Simulation summary

Within BLYP, monoclinic NbPt₂Se₄STe (space group Cm) (remark: doubtful: it includes the strain energy of another functional's geometry) is found to have a formation energy of -0.38 eV/atom.
Within SG4, tetragonal Ti₂GeAs₃ (space group P4̄m2) is found to have a formation energy of -0.70 eV/atom.
Within HSE, trigonal PbMg₇S₆Se₂ (space group P3m1) is found to have a formation energy of -1.34 eV/atom.
monoclinic Cs₂Rb₂Au₂PAs (space group Pm) was studied in PET-OMat-S (machine-learned potential), where its formation energy equals -0.49 eV/atom.
Within GGA-PBEsol, orthorhombic TiCuB (space group Cmcm) is found to have a formation energy of -0.64 eV/atom.
Within MS-B86bl, orthorhombic ZrV₂C₂ (space group Immm) is found to have a formation energy of -0.68 eV/atom.
cubic CoAg₇ (space group Fm3̄m) was studied in r²SCAN (remark: not the ground state), where its formation energy equals 0.13 eV/atom.
tetragonal Na₃SiH₇ (space group P4/mbm) was studied in PET-MAD-S 1.6 (machine-learned potential), where its formation energy equals -0.14 eV/atom.
monoclinic Ag₂HgSiS₃Se (space group Cm) was studied in MACE-MPA-0 (machine-learned potential), where its formation energy equals -0.31 eV/atom.
MnAu5Al (space group P4/mmm) was studied in SevenNet-l3i5 (machine-learned potential), where its formation energy equals -0.20 eV/atom.
Within DFT-LDA, tetragonal VCu (space group P4/mmm) is found to have a formation energy of 0.11 eV/atom.
orthorhombic Hf₃Co₂Ni₂Si₅ (space group Pmm2) was studied in GGA-PBEsol, where its formation energy equals -0.65 eV/atom.
Measurements on ScSb (Fm-3m) find a formation enthalpy of -224 kJ/mol (298 K, direct synthesis calorimetry). Within OFR2, tetragonal ScSb (space group P4/mmm) is found to have a formation energy of -0.65 eV/atom.
monoclinic MnGeBr₄ (space group C2/m) was studied in rVV10, where its formation energy equals -0.94 eV/atom.
Within PBEsol+D3(BJ), tetragonal AgCu₂GaSe₄ (space group I4̄2m) (remark: doubtful: it includes the strain energy of another functional's geometry) is found to have a formation energy of -0.15 eV/atom.
Within BEEF-vdW, tetragonal IrNi₁₂Ga₃ (space group P4/mmm) (remark: doubtful: it includes the strain energy of another functional's geometry) is found to have a formation energy of -0.19 eV/atom.